Calculated properties

When PdAl (β, Pm-3m) at ambient pressure is measured, a = 3.036 Å. When PdAl (cubic, Pm-3m) at ambient pressure is measured, the density is 7.812 g/cm³ (phase stable above 1128 K, X-ray). With r2SCAN meta-GGA, we obtain for B2 PdAl (P = 20 GPa) an a-axis length of 2.958 Å, a density of 8.562 g cm⁻³, an average distance from each atom to its closest neighbor of 2.561 Å, a shortest bond length from Pd to its first coordination sphere of 2.561 Å, a longest Pd–X distance (X = first-shell neighbor) of 2.561 Å and a relative volume variation of -8.930 %. As measured, CrPS4 (C2/m) has a = 10.857, b = 7.248, c = 6.142 Å (powder X-ray diffraction, on the paper's own axes). As measured, unstrained CrPS4 (C2) has a density of 2.88 g/cm³ (directly measured density). Calculations on CrPS4 (C2/m) (-2.25% biaxial strain in the (001) plane) with rev-vdW-DF2 yield an a-axis length of 10.64 Å, a unit cell dimension b of 7.058 Å, a length of lattice vector c of 6.194 Å, a density of 3.015 g cm⁻³, an average distance from each atom to its closest neighbor of 2.107 Å and a shortest bond length from Cr to its first coordination sphere of 2.372 Å.